Computed values

MgSn3Cd2O6 (P4mm) by PBE+D3(BJ) → lattice constant a 3.997 Å, lattice constant c 12.24 Å, density 5.956 g/cm³, mean distance to the nearest neighbour 2.180 Å, shortest distance from Sn to its first shell of neighbours 2.257 Å, longest distance from Sn to its first shell of neighbours 2.288 Å
Ge2SSe (P4/mmm) by DFT-PBE → lowest optical phonon at the zone centre (negative if imaginary) -133.8 cm⁻¹
V2CN (R-3m) by DFT-PBE → computed band gap 0.00 eV
Mn (Im-3m) by DFT-r2SCAN → largest spin moment on one atom 1.201 μB [lab value: Mn (α (A12), I-43m): ordered moment = 0.5 μB (for Mn, 24g1 site)]
HfTiNb2N4 (Pmm2), +1.5% biaxial strain in the (001) plane by PET-MAD-S 1.6 (machine-learned potential) → energy relative to the unstrained cell 6.491 meV/atom, mean in-plane stress, positive in tension 6.276 GPa
Hf2V3N5 (R-3m), +1.6% biaxial strain in the (0001) plane by SevenNet-l3i5 (machine-learned potential) → volume 10.0 Å³/atom
tetragonal Ta5Si3, +1% biaxial strain in the (001) plane by SevenNet-l3i5 (machine-learned potential) → volume 16.2 Å³/atom [lab value: unstrained Ta5Si3 (I4/mcm): volume = 15.76 Å³/atom (diffraction)]
β-SrSi2 (I41/amd), +2.4% uniaxial strain along [001] by DFT-r2SCAN → density of states within about 0.2 eV of the Fermi level 0.284 states/eV per atom, energy relative to the unstrained cell 5.433 meV/atom, uniaxial stress, positive in tension 3.257 GPa
HfTa2C2Si (P3m1) by DFT-PBE → lattice constant a 3.235 Å, lattice constant c 9.066 Å, density 11.97 g/cm³, mean distance to the nearest neighbour 2.302 Å, shortest distance from Si to its first shell of neighbours 2.729 Å, longest distance from Si to its first shell of neighbours 2.847 Å
Li2GeS3 (Cc), +2.25% shear strain between [001] and [010] by DFT (LDA) → electron effective mass 0.52 m_e
NbMoS2Se2 (P3m1) by PBE+D3(BJ) → volume 19.1 Å³/atom
SbFeO2F2 (C2/c), at 6 GPa by DFT-PBEsol → volume 12.0 Å³/atom [lab value: SbFeO2F2 (C2/c) at ambient pressure: volume = 13.15 Å³/atom (293 K, diffraction)]
Hf6C5 (C2/m) by AM05 → density of states within about 0.4 eV of the Fermi level 0.227 states/eV per atom
MoTaW2 (P4/mmm) by EAM (force field) (remark: without LO-TO splitting) → highest zone-center phonon 233 cm-1
CdTaSbO6 (F-43m) by DFT-PBE → volume 13.8 Å³/atom
Mo5Ag (P2/m), +2% uniaxial strain along [001], other dimensions held by DFT-PBE → mean distance to the nearest neighbour 2.702 Å, shortest distance from Ag to its first shell of neighbours 2.702 Å, longest distance from Ag to its first shell of neighbours 3.371 Å
SnS (R3m) by HSEsol (remark: doubtful: the gap is so narrow that the bands may be crossed or inverted) → computed band gap 0.09 eV [lab value: SnS (orthorhombic, Pnma): band gap = 1.07 eV (ceramic)]
TaMoC2 (P4/mmm) by SevenNet-0 (machine-learned potential) → formation energy -0.26 eV/atom
GaAlN2 (Cm), Cm order with 50% unlike pairs by PBEsol+D3(BJ) → computed band gap 2.99 eV
CdZn4S5 (P3m1) by DFT-r2SCAN → electron effective mass 0.23 m_e
sphalerite ZnTe by DFT-r2SCAN (remark: doubtful: it includes the strain energy of another functional's geometry) → formation energy -0.57 eV/atom [lab value: formation enthalpy = -30 kcal/mol (298 K)]
Cs2NiAs2 (Cmcm) by DFT-PBE → magnetic moment 0.00 μB/atom
Fe13Pt3 (P4/mmm) by AM05 → magnetic moment 2.26 μB/atom
Mo4SeTe7 (P3m1), +1% uniaxial strain along [1-100], other dimensions held by rev-vdW-DF2 → mean distance to the nearest neighbour 2.709 Å, shortest distance from Mo to its first shell of neighbours 2.580 Å, longest distance from Mo to its first shell of neighbours 2.750 Å
FePd3Cu3Al (P-4m2), +2.4% biaxial strain in the (001) plane by DFT-PBEsol → density of states within about 0.2 eV of the Fermi level 0.691 states/eV per atom, spin polarisation near the Fermi level -64.08 %, largest spin moment on one atom 3.112 μB, energy relative to the unstrained cell 8.518 meV/atom, mean in-plane stress, positive in tension 3.979 GPa
WCo3PtPd3 (P-4m2) by DFT-r2SCAN → magnetic moment 0.48 μB/atom
Nb3W2Mo2 (Fmm2), +2.25% biaxial strain in the (001) plane by optB88-vdW → computed band gap 0.00 eV
tetragonal BaO2 (I4/mmm) by PET-MAD-S 1.6+D3(BJ) (machine-learned potential) → volume 16.3 Å³/atom [lab value: volume = 16.33 Å³/atom (diffraction)]
alpha-NaFeO2-type LiInSe2 (R-3m) by PBE0@PBE → computed band gap 2.20 eV [lab value: LiInSe2 (Pna21): band gap = 2.85 eV]
SnSi3C4 (Pmm2) by GW (G0W0 from PBE) → computed smallest direct gap 1.958 eV
GaAlSb2 (P3m1) by DFT-PBE → lattice constant a 4.390 Å, lattice constant c 7.224 Å, density 4.687 g/cm³, mean distance to the nearest neighbour 2.692 Å
La3AlC (Pm-3m), +1.5% biaxial strain in the (001) plane by PBEsol+SOC → density of states within about 0.2 eV of the Fermi level 0.780 states/eV per atom